DFT results

| Compound | Symmetry | System | Functional | Remark | net magnetization [Bohr magnetons per atom] | experiment |
|---|---|---|---|---|---|---|
| intermetallic Co3Ni | C2/m | - | LAK | - | 1.57 | - |
| NdPt2Si2 (neodymium platinum silicide) | I4/mmm | - | LDA | - | 0.68 | - |
| MnPtSe2S2 | Cm | 1 + 1 superlattice | LDA | doubtful: it relaxed to a cell whose proportions differ from the given one's by over 8% | 0.40 | - |
| ReWTe4 (rhenium tungsten telluride) | P-3m1 | 2 + 2 superlattice | LDA | - | 0.00 | - |
| CoNiAu2Cu2In2 | P-4m2 | 1 + 1 superlattice | r2SCAN | not the ground state | 0.22 | - |
| intermetallic TaTiCo2 | P4/mmm | 1 + 1 superlattice | WC | - | 0.53 | - |
| Au2MnRhS4 | P2 | 1 + 1 superlattice | AM05 | - | 0.25 | - |
| MnCoRu4Sb2 | P4/mmm | 1 + 1 superlattice | v2-sregTM | - | 0.75 | - |
| Sc4CoZnAlGa | R-3m | 2 + 2 superlattice | PBEsol | doubtful | 0.06 | - |
| Fe2SiSe | Cmcm | - | PBEsol | - | 0.49 | - |
| V2Cr2GaSnC2 | P3m1 | 1 + 1 superlattice | PBEsol | - | 0.04 | - |
| GdErB3C2 | Amm2 | 1 + 1 superlattice | PBEsol | - | 1.39 | - |
| AgFeCl3I | P1 | - | mTASK | - | 0.83 | - |
| FeCoRuGe (iron cobalt ruthenium germanide) | P3m1 | 3 + 3 superlattice | HISS | - | 1.26 | FeCoRuGe (F-43m): saturation moment per atom 1.25 μB (5 K, isothermal magnetisation) |
| CoIrNiPtCu6 | P1 | 2 + 2 superlattice | r2SCAN | - | 0.21 | - |
| Cs2MoI3Br3 | P3m1 | 1 + 1 superlattice | PBEsol | - | 0.22 | - |
| intermetallic GdInAl2 | P4/mmm | - | HSE06 | - | 1.78 | - |
| Ti4CrWAl2Ga2 | P2/m | 2 + 2 superlattice | r2SCAN | - | 0.29 | - |
| NaTmSe2 | R-3m | - | rMS-RPBEl | - | 0.49 | - |
| Mn2Rh2Co2AlGa | P-4m2 | 1 + 1 superlattice | LDA | - | 1.01 | - |
| intermetallic CoNiPt2 | Pmmm | 2 + 2 superlattice | PBEsol | - | 0.82 | - |
| Ni6MnBi | Fm-3m | 1 + 1 superlattice | PBEsol | - | 0.59 | - |
| post-perovskite CaIrO3 | - | - | HSE06 | - | 0.20 | saturation moment per atom 0.008 μB (polycrystal, 5 K, SQUID magnetometry) |
| intermetallic MnSnNi6 | P4/mmm | 2 + 2 superlattice | MS-PBEl | - | 0.71 | - |
| intermetallic Fe2CoNi4W | P4/mmm | 1 + 1 superlattice | WC | - | 0.80 | - |
| Mn3Fe3Ge2 (manganese iron germanide) | Pmmm | 1 + 1 superlattice | LDA | - | 0.60 | - |
| PbFCl-type NdSeF | - | - | HSE06 | - | 1.00 | - |
| intermetallic Nb2Fe3Pt3 | Pmmm | - | r2SCAN | - | 0.49 | - |
| intermetallic UPt4Sn | F-43m | - | r2SCAN | - | 0.39 | - |
| intermetallic Mg2RuIrZn2 | Amm2 | 1 + 1 superlattice | PBEsol | - | 0.08 | - |
| intermetallic CoPdMnNi | P3m1 | 3 + 3 superlattice | r2SCAN | - | 1.69 | - |
| intermetallic MnPd2Pt2Ni3 | I4mm | 1 + 1 superlattice | vdW-DF2 | - | 0.76 | - |